| crystal | symmetry | system | experimental value | theory | volume [Å³ per atom] |
|---|---|---|---|---|---|
| hexagonal Li3P | - | -0.5% (11-20) biaxial strain | unstrained Li3P (P63/mmc): volume 14.63 Å³/atom (167 K, diffraction) | GGA-PBE | 14.7 |
| C | Fd-3m | +2.4% biaxial strain in the (001) plane | unstrained C (Fd-3m): volume 5.67 Å³/atom (323 K, diffraction) | PET-MAD-S 1.6 (machine-learned potential) | 5.9 |
| WO3 | P-421m | - | WO3 (P21/c): volume 13.24 Å³/atom (diffraction) | DFT-LDA | 13.7 |
| ordered Sc0.25Al0.75N | P-43m, cubic | - | - | GGA-PBEsol | 11.4 |
| Co9WTaTi | P3m1, trigonal | [0001] axis strained uniaxially by +1.2% | - | EAM (force field) | 12.5 |
| ordered Hf0.4Ti0.6N | Immm, orthorhombic | - | - | GGA-PBEsol | 10.2 |
| HfRhGe | P-62m | +2% uniaxial strain along [0001] | - | GGA-PBE | 16.8 |
| MgO | - | - | volume 9.31 Å³/atom (296 K, diffraction) | GGA-PBE | 9.8 |
| alpha-Ta2C | P-3m1 | +2.4% biaxial strain in the (0001) plane | unstrained Ta2C (P-3m1): volume 13.77 Å³/atom (293 K, diffraction) | DFT-LDA | 13.8 |
| CuAu-ordered Ga2PAs | P-4m2 | - | - | GGA-PBEsol | 21.8 |
| In3As2Sb | P1, triclinic | +2.25% (010) biaxial strain | - | r²SCAN | 31.6 |
| AlB2-type TaB2 | P6/mmm, hexagonal | - | volume 8.93 Å³/atom (diffraction) | GGA-PBEsol | 9.1 |
| Sn2SSe | R-3m | at 0.5 GPa | - | PET-OMAD-S (machine-learned potential) | 24.7 |
| Al2CuIrNi2 | P-4m2, tetragonal | - | - | MACE-MPA-0 (machine-learned potential) | 15.5 |
| Al6CuIr | P-6m2, hexagonal | - | - | r²SCAN | 15.2 |
| CuAu3 | Pm-3m, cubic | [001] axis strained uniaxially by -1% | unstrained CuAu3 (Pm-3m): volume 15.76 Å³/atom (diffraction) | EAM (force field) | 15.7 |
| rocksalt ZnO | - | [110] axis strained uniaxially by -1% | unstrained ZnO (P63mc): volume 11.90 Å³/atom (293 K, diffraction) | GGA-PBEsol | 9.7 |
| BiLa2 | I4/mmm, tetragonal | - | - | GGA-PBEsol | 32.7 |
| HfSn3Se8 | P-3m1 | - | - | CHGNet 0.3.0+D3(BJ) (machine-learned potential) | 24.7 |
| FeIr2NbO8 | Imm2 | - | - | GGA-PBEsol | 10.4 |
| cubic ZrO2 | Fm-3m, cubic | under 10 GPa | ZrO2 (Fm-3m) at ambient pressure: volume 10.99 Å³/atom (diffraction) | GGA-PBEsol | 10.4 |
| Co2Ag | I4/mmm | - | - | EAM (force field) | 13.3 |
| Si-II | - | - | Si (Fd-3m): volume 20.02 Å³/atom (298 K, diffraction) | WC | 15.2 |
| W3NbS5Se3 | P3m1 | - | - | rev-vdW-DF2 | 19.2 |